DFT results

[HSE06+D3(BJ)] triclinic In₄Bi₂Se₉ (P-1, no. 2): calculated minimum direct energy gap = 1.598 eV
[QSGW] triclinic diniobium pentoxide (P-1, no. 2): calculated minimum direct energy gap = 5.575 eV [experimental value: Nb2O5 (orthorhombic T-phase, Pbam): band gap = 3.42 eV (powder, UV-vis spectroscopy)]
[DFT-HSE06] Pb5MgSeTe5 (P3m1): calculated minimum direct energy gap = 1.104 eV, m_h* (harmonic average over directions) = 0.143 m_e
[HSE06+D3] nitronium nitrate (nitrogen(V) oxide), external pressure of 2 GPa: calculated minimum direct energy gap = 3.281 eV
[rev-vdW-DF2] monoclinic germanium(IV) oxide (P2₁/c, no. 14), cell parameters taken from TiO₂: calculated minimum direct energy gap = 1.253 eV [experimental value: unstrained GeO2 (rutile, P42/mnm): band gap = 4.68 eV]
[DD-r2SCANH] C2H2Cl4 (P21/c): calculated minimum direct energy gap = 8.840 eV
[DFT-PBEsol] B-ditantalum pentoxide, uniaxially strained by -4.5% along [100], zero transverse strain: calculated minimum direct energy gap = 3.500 eV [experimental value: unstrained Ta2O5 (Amm2): band gap = 4.0 eV (powder, diffuse reflectance)]
[evGW0@r2SCAN] Mg2ScVO6 (R3): calculated minimum direct energy gap = 4.860 eV
[Hartree-Fock] rhombohedral SnGeSeTe (R3m, no. 160), biaxially strained by -1% in the (10-10) plane: calculated minimum direct energy gap = 4.622 eV
[DFT-r2SCAN] Cs2Na2ZrSe4 (C222): calculated minimum direct energy gap = 2.986 eV
[HSE06+D3(BJ)] SbAs5S3Se6 (Cm): calculated minimum direct energy gap = 1.047 eV
[DFT-HSE06] trigonal hafnium(IV) sulfide (P-3m1, no. 164), cell parameters taken from HfSe₂: calculated minimum direct energy gap = 2.875 eV
[GW (G₀W₀@r2SCAN)] monoclinic BeZnHg₃Te₅ (Pm, no. 6), biaxially strained by -2% in the (001) plane: calculated minimum direct energy gap = 0.704 eV
[DFT-HSE06] monoclinic Zn₂Si₂PSb₂As (C2, no. 5), biaxially strained by +3% in the (001) plane: calculated minimum direct energy gap = 0.852 eV, strain energy = 16.25 meV/atom, half-trace of the in-plane stress tensor (compression negative) = 3.623 GPa
[DFT-HSE06] CdTiO3 (P-1), on the lattice of CuTiO3: calculated minimum direct energy gap = 4.556 eV [experimental value: unstrained CdTiO3 (Pnma): band gap = 2.8 eV (powder, diffuse reflectance)]
[mBJ] orthorhombic C₅H₅NO₃ (Pnma, no. 62), external pressure of 2 GPa: calculated minimum direct energy gap = 4.438 eV